KSn (No. 63); DFT (PBEsol); ρ: 3.295 g/cm³; average nearest-neighbor distance: 3.258 Å; unit-cell edge length a: 5.441 Å; unit cell dimension b: 12.96 Å; lattice parameter c: 4.511 Å; mean bond length between the K site and its 15 nearest neighbours: 4.121 Å
molybdenum (No. 229), at a pressure of 10 GPa; DFT (PBEsol) (remark: doubtful); resistivity ρ at 300 K: 4.7 uOhm cm; vs expt.: Mo (Im-3m) at ambient pressure: resistivity 5 μΩ cm
T2-MgAl2C2 (No. 164); HSE06 hybrid DFT; calculated band-gap energy: 2.50 eV
dhcp elemental silver; PET-OMAD-S (machine-learned potential); elastic tensor component C44: 38.19 GPa; Poisson's ratio (Hill): 0.326; longitudinal acoustic velocity (polycrystalline average): 3.998 km s⁻¹; speed of sound (shear waves, polycrystal): 2.031 km s⁻¹; θD from elastic constants: 265.5 K; vs expt.: Ag (Fm-3m): longitudinal speed of sound 3700 m/s (298 K, approximate typical value), transverse speed of sound 1590 m/s (from measured elastic properties); Ag (fcc, Fm-3m): Poisson's ratio 0.367, Debye temperature 225 K
hexagonal trilithium phosphide; GW (G₀W₀@PBE); calculated band-gap energy: 1.53 eV
HfVWC2 (No. 160); PET-OMat-S (machine-learned potential); bulk modulus B0: 231 GPa
Na2Te (Fm-3m); DFT (PBEsol); volume per atom: 31.6 Å³/atom; vs expt.: volume 32.42 Å³/atom (diffraction)
zinc-blende aluminium phosphide (No. 216), +1.6% [001] uniaxial strain; GFN1-xTB (tight binding); volume per atom: 21.6 Å³/atom